First-principles data

Task: estimate the r2SCAN result for CoFe2 (I4/mmm).
Answer: r.m.s. velocity on the Fermi surface 8.35 10⁵ m/s, Drude plasma frequency for E ∥ a 6.80 eV, ωp (E ∥ b) 6.80 eV and plasma frequency for light polarized along c 6.66 eV

Task: estimate the r2SCAN+rVV10 result for Ga5NaS8 (Cmc2_1).
Answer: net magnetic moment μ 0.00 μB/atom

Task: estimate the rev-vdW-DF2 result for As2CaPbZn (P-3m1).
Answer: theoretical density 6.12 g/cm3 and E_hull (compound itself excluded from the hull) 4 meV per atom

Q: What does TASK give for ordered BeGe0.4Si0.6N2 (Pna2_1)?
A: The calculated VBM–CBM gap is 6.10 eV.

Task: estimate the r2SCAN+rVV10 result for MoTa2Te2 (I4/mmm).
Answer: volume 21.9 Å³ per atom

Q: What does r2SCAN+rVV10 give for Al15GeTe8S16 (Cm)?
A: The volume is 25.3 Å³ per atom.

Task: estimate the r2SCAN+rVV10 result for ordered SbTe0.5Se1.5(20-1) surface (P1).
Answer: surface energy per unit area 0.20 J m⁻²

Q: What does r2SCAN+rVV10 give for ε-Ag3Sn?
A: The ΔEf is 0.00 eV/atom.
When Ag3Sn (Pmmn) is measured, the formation enthalpy is -18.76 kJ/mol (298.15 K, solid-state EMF at 327-427 K).

Q: What does r2SCAN give for Sc6Rh16Si7 (Fm-3m)?
A: The modulus of elasticity in shear is 63 GPa and the Young's modulus is 170 GPa.

Task: estimate the r2SCAN result for AsB5N4Zr8 (P6_3/mmc).
Answer: theoretical density 6.72 g/cm3, E_hull (compound itself excluded from the hull) 103 meV per atom, crystal binding energy relative to isolated atoms 6.85 eV/atom and N(EF) 0.22 per eV per atom

Q: What does r2SCAN give for H_i in Co5NiTa2 (Amm2)?
A: The binding energy (BE) of one additional H atom is 0.09 eV, the ΔV on adding one H atom is 1.6 Å^3, the net spin moment change of the simulation cell after inserting one hydrogen atom is -0.66 Bohr magnetons and the drop in the cell's total magnetization with one H atom added is 0.66 Bohr magnetons.

Q: What does r2SCAN give for C15Hf8Sc4Ta4 (R-3m)?
A: The theoretical density is 10.75 g/cm3, the E_hull (compound itself excluded from the hull) is 0 meV per atom, the crystal binding energy relative to isolated atoms is 7.82 eV/atom and the N(EF) is 0.14 per eV per atom.